DFT results

Q: What does DFT-r2SCAN give for W2Ti [Cmmm]?
A: The volume is 15.8 Å3/atom.

Q: What does DFT-PBEsol give for TaWInC [P-6m2]?
A: The volume is 14.9 Å3/atom.

Q: What does DFT-PBEsol give for AgCuSn [Imm2]?
A: The volume is 17.3 Å3/atom.

Task: estimate the LAK result for Mg5Zn [P-6m2].
Answer: volume 21.0 Å3/atom

Task: estimate the rev-vdW-DF2 result for MgInAlTe4 [I-4].
Answer: volume 34.3 Å3/atom

Q: What does DFT-PBEsol give for CaCu2Ge2 [I4/mmm]?
A: The volume is 16.9 Å3/atom.

Q: What does r2SCAN+rVV10 give for VBr2 [P-3m1]?
A: The volume is 25.5 Å3/atom.

Q: What does r2SCAN+D3(BJ)-ATM give for K2AlGaTe4 [I-42m]?
A: The volume is 31.8 Å3/atom.

Q: What does PET-OMat-S (machine-learned potential) give for Zr4Mo4Al3Ga [Amm2] (+1.2% biaxial strain in the (001) plane)?
A: The volume is 18.6 Å3/atom.

Task: estimate the DFT (LDA) result for Zr3PtAl3Si2 [P-62m].
Answer: volume 16.5 Å3/atom

Task: estimate the r2SCAN+rVV10 result for BaCaNi [P21/m] (uniaxial strain ∥ [100]: -2%).
Answer: volume 34.2 Å3/atom

Task: estimate the DFT (LDA) result for Cs4TlCl5 [I4] (uniaxial strain ∥ [100]: +1.2%).
Answer: volume 37.1 Å3/atom

Task: estimate the SevenNet-l3i5 (machine-learned potential) result for CaMnF6 [R-3].
Answer: volume 16.7 Å3/atom

Task: estimate the DFT-r2SCAN result for NiCuIn4 [P4/mmm].
Answer: volume 20.1 Å3/atom

Task: estimate the DFT (LDA) result for Ba2AuIn3 [Cm] (at 2 GPa).
Answer: volume 27.4 Å3/atom

Q: What does PET-MAD-S 1.6 (machine-learned potential) give for HgAlTlSnBr4 [Cm] (remark: doubtful: it relaxed to a cell whose proportions differ from the given one's by over 8%)?
A: The volume is 32.4 Å3/atom.

Task: estimate the rVV10 result for Hf2TaS2Se4 [P3m1].
Answer: volume 23.7 Å3/atom

Q: What does DFT-HSE06 give for YIn4N5 [I-4m2]?
A: The volume is 16.0 Å3/atom.

Q: What does MACE-MPA-0 (machine-learned potential) give for AgNbMoAl [P4mm]?
A: The volume is 17.1 Å3/atom.

Q: What does optB88-vdW give for ordered Ba0.5Ca0.5N6 [Pm]?
A: The volume is 14.7 Å3/atom.

Task: estimate the r2SCAN-L result for CuIn4 [Pm-3m].
Answer: volume 26.8 Å3/atom

Task: estimate the DFT (LDA) result for GaAl2P3 [Imm2] (at 8 GPa).
Answer: volume 18.6 Å3/atom

Task: estimate the rVV10 result for solid hydrogen peroxide (HO) [P41212] (under biaxial strain of +1.6% in the (110) plane).
Answer: volume 7.8 Å3/atom
Experiment gives unstrained HO (P41212) a volume of 8.24 Å³/atom (diffraction).

Task: estimate the rev-vdW-DF2 result for Mg2LaAg [F-43m].
Answer: volume 25.0 Å3/atom